Simulation summary

crystal & space group & theory & cell volume per atom [Å³ per atom] & observed \\
\hline
PbIn$_2$Se$_4$ & Pnma & r²SCAN+rVV10 & 25.3 & - \\
FeCl$_2$ & I-42d & r²SCAN+U+rVV10 & 25.1 & FeCl2 (R-3m): volume = 21.91 Å³/atom (diffraction) \\
LaSc3O6 & P21/c & r²SCAN & 12.9 & - \\
CuVF$_4$ & Immm & r²SCAN+U & 11.9 & - \\
Ag$_2$BiGeO$_5$ & P-3 & r²SCAN+rVV10 & 13.9 & - \\
Ni$_2$TiRuCl$_{12}$ & P312 & r²SCAN+U+rVV10 & 22.4 & - \\
MgSe & P4$_2$/mnm & r²SCAN & 27.4 & - \\
K6MgSi8 & P212121 & r²SCAN & 32.4 & - \\
Cr$_3$OsO$_6$F$_2$ & Immm & r²SCAN+rVV10 & 10.3 & - \\
NiAu$_4$S$_3$ & P1 & r²SCAN+rVV10 & 17.2 & - \\
Bi2CoMnO6 & R3 & r²SCAN+U & 12.1 & - \\
Gd$_2$Mo$_3$O$_{12}$ & Pba2 & r²SCAN & 17.1 & volume = 17.03 Å³/atom (diffraction) \\